DFT results

| Formula | Space group | System | Theory | Remark | Result | measured |
|---|---|---|---|---|---|---|
| AlGa₂In₃P₆ | P3m1 | +2.4% equibiaxial strain in (0001), other strain components zero | DFT (PBEsol) | - | mean distance to the nearest neighbour 2.443 Å; shortest distance from Ga to its first shell of neighbours 2.366 Å; longest distance from Ga to its first shell of neighbours 2.474 Å | - |
| V₂Nb₂CN₃ | Imm2 | - | r2SCAN meta-GGA | - | lattice constant a 2.888 Å; lattice constant b 11.03 Å; lattice constant c 4.967 Å; density 7.173 g/cm³; mean distance to the nearest neighbour 2.115 Å; shortest distance from Nb to its first shell of neighbours 2.124 Å | - |
| FeMn₂Li₃O₆ | C2/m | - | PBE+U | - | magnetic moment 0.00 μB/atom | - |
| Sn₂Co₃Mn₃ | P4̄m2 | biaxial ε_∥ = -2.4%, (001) plane | WC | - | magnetic moment 1.40 μB/atom | - |
| SnHf | P2₁3 | - | DFT (PBEsol) | - | density of states within about 0.2 eV of the Fermi level 0.842 states/eV per atom | - |
| Ru₂TaTi | Fm3̄m | - | DFT (PBE) | - | mean Fermi velocity 3.350 10⁵ m/s; Drude plasma energy (mean over directions) 4.885 eV; resistivity times mean free path, ρλ (mean over directions) 9.634 10⁻¹⁶ Ω m² | - |
| Pt2GeSi | Pmc21 | - | DFT (PBE) | - | density of states within about 0.2 eV of the Fermi level 0.247 states/eV per atom | - |
| alpha-B2O3 | P3121 | - | DFT (PBEsol) | - | static dielectric constant 5.6 | B2O3 (amorphous): static permittivity 3.2 (trace sodium oxide impurity) |
| LiZnAuSn | F-43m | at 4.5 GPa | DFT (PBEsol) | - | calculated band gap 0.00 eV | - |
| siderite (FeCO₃) | R3̄c | uniaxial [11̄00] strain of +1.5% | DFT (PBEsol) | - | volume 9.4 Å³/atom | unstrained FeCO3 (R-3c): volume 9.76 Å³/atom (diffraction) |
| Zr5C2N3 | R-3m | +1.2% biaxial strain in the (0001) plane | SevenNet-l3i5 (machine-learned potential) | - | energy relative to the unstrained cell 4.754 meV/atom; mean in-plane stress, positive in tension 4.946 GPa | - |
| HgP₂ | P4₃2₁2 | - | PBEsol+D3 | doubtful | hole mass (harmonic mean over directions) 0.331 m_e | - |